Ba2(Se2O5)(SeO3) [P-1]; r2SCAN; average volume per atom: 19.2 Å³ per atom
RbIr2F11 [Ibam]; r2SCAN; average volume per atom: 18.3 Å³ per atom
MgZn3Al2 [C2/c]; r2SCAN; average volume per atom: 16.1 Å³ per atom
TlYTe2O8 [C2/c]; r2SCAN; average volume per atom: 13.3 Å³ per atom
Al<sub>2</sub>Sr<sub>3</sub>O<sub>5</sub>Cl<sub>2</sub> [P2<sub>1</sub>2<sub>1</sub>2<sub>1</sub>, No. 19]; r2SCAN; average volume per atom: 17.4 Å³ per atom [measured: volume = 17.43 Å³/atom (diffraction)]
Ga<sub>3</sub>IrRh<sub>2</sub>Ti<sub>3</sub> [P-62m, No. 189]; r2SCAN; average volume per atom: 14.9 Å³ per atom
Mn5P4 [I4/m]; r2SCAN; average volume per atom: 15.2 Å³ per atom
Tl<sub>2</sub>NaSbS<sub>4</sub> [Pmn2<sub>1</sub>, No. 31]; r2SCAN+rVV10; average volume per atom: 30.0 Å³ per atom